At the DFT (PBEsol) level, the (110) surface of Mn3Co [P4/mmm] (3.9 Å film) (remark: doubtful) shows a work function of 4.80 eV. At the hybrid DFT (HSE06) level, the (010) surface of ordered InAs0.2Sb0.8 [Cm] (9.1 Å film) shows a CBM depth below vacuum of 3.63 eV. At the SOGGA level, the (101) surface of AgCu9 [P4/m] (12.2 Å film) (remark: doubtful) shows an electronic density of states near the Fermi level (within about 0.2 eV) of 0.301 states/eV per atom. At the DFT (PBEsol) level, the (001) surface of AuAl [P4/nmm] (5.3 Å film) shows a work function of 4.58 eV. At the hybrid DFT (HSE06) level, BeZn3S4 [I-42m] shows a unit cell dimension a of 5.285 Å, a unit cell dimension c of 10.53 Å, a density of 3.766 g/cc, a mean nearest-neighbour distance of 2.208 Å and a min. internuclear distance of 2.126 Å. According to TASK, a neutral I-site vacancy (next to 1 Ga, 3 In and 2 Na) in NaIn2GaI4 [P2/m] (32-atom cell) has a total spin moment m_s of the cell of 1 μB and a maximum local spin moment of 0.059 μB. According to HSE06+D3(BJ), substitutional P on the Te site (site 3 of 3) in ordered PtSe1.4Te0.6 [P1] (1 in 6) has an electronic density of states near the Fermi level (within about 0.4 eV) of 0.134 states/eV per atom. At the WC level, a neutral In-site vacancy (next to 2 Sb and 4 Se) in In4SbSe3 [I4/mmm] (32-atom cell) shows an electronic density of states near the Fermi level (within about 0.4 eV) of 0.307 states/eV per atom. At the hybrid DFT (HSE06) level, La2FeAlC [P4/mmm] (remark: doubtful) shows a c44 of 43.21 GPa, a Poisson's ratio (Hill) of 0.257, a polycrystalline longitudinal sound velocity of 4.807 km/s, a speed of sound (shear waves, polycrystal) of 2.750 km/s and an elastic Debye temperature θ_D of 321.0 K. According to TPSSh, substitutional As on the Sb site in tetradymite-type Sb2SeTe2 [R-3m] (12.5% As) (remark: doubtful: differences from other cells or methods may come from unequal k-meshes, smearings or other settings) has a calculated largest E_g near the Fermi energy of 0.416 eV and a calculated HOMO-LUMO gap of 0.416 eV. Measurements on undoped Sb2SeTe2 (R-3m) find a band gap of 0.34 eV (296 K, optical transmission). According to hybrid DFT (HSE06), Cu substituting for Pd (11-fold site) in NbPd5Al [P4/mmm] (1 in 20) has a substitution energy of 1.63 eV. According to MACE-MPA-0 (machine-learned potential), B6AlInSb6As2 [Fmm2] has a V/N of 20.1 A^3/atom.